| formula | space group | system | method | remark | result | experiment |
|---|---|---|---|---|---|---|
| MgCd<sub>3</sub>Se<sub>2</sub>S<sub>2</sub> | No. 35 | - | WC | - | harmonic mean of the directional hole effective masses 0.337 m₀; frequency of the highest optical mode at Γ in the computed cell 331.3 cm^-1 | - |
| Ag<sub>10</sub>PtAu | No. 69 | biaxially strained by +3% in the (100) plane | EAM (force field) | - | strain energy 13.66 meV/atom; half-trace of the in-plane stress tensor (compression negative) 4.134 GPa | - |
| FeNi<sub>2</sub>Te<sub>4</sub> | No. 12 | biaxially strained by +3% in the (001) plane | CHGNet 0.3.0 (machine-learned potential) | without LO-TO splitting | highest-frequency Γ mode without LO–TO splitting 190 cm^-1 | - |
| MgSnHg<sub>2</sub>S<sub>4</sub> | No. 121 | - | HSE06 | - | minimum optical phonon frequency ω<sub>min</sub> at the Γ point (imaginary modes negative) 24.71 cm^-1 | - |
| CsNaMg<sub>2</sub>Sb<sub>2</sub> | No. 164 | - | HSE06 | - | θ<sub>D</sub> from the mean sound velocity 209.8 K | - |
| TiRh<sub>7</sub> | No. 225 | biaxially strained by +3% in the (001) plane | r2SCAN+SOC | - | average volume per atom 14.2 A^3/atom | - |
| PtTe | No. 166 | biaxially strained by +0.8% in the (0001) plane | rVV10 | - | average volume per atom 24.6 A^3/atom | unstrained PtTe (R-3m): volume 22.65 Å³/atom (diffraction) |
| SrCaO2 | R-3m | - | LDA | - | theoretical minimum direct band gap 3.477 eV | - |
| IrAsTe | Pmn21 | - | LAK | doubtful: the gap is so narrow that the bands may be inverted | harmonic mean of the directional hole effective masses 0.267 m₀ | - |
| KNa<sub>2</sub>H<sub>3</sub> | No. 71 | - | LDA | - | bulk elastic modulus 22 GPa | - |
| Rb<sub>2</sub>WO<sub>2</sub>F<sub>4</sub> | No. 12 | - | r2SCAN0+SOC | - | theoretical minimum direct band gap 5.334 eV | - |
| Au3Cu | P4/mmm | - | r²SCAN | - | room-temperature resistivity 3.3 μΩ cm | Au3Cu (disordered fcc (A1), Fm-3m): resistivity 2.3 μΩ cm (298 K, phonon part only, residual resistivity subtracted) |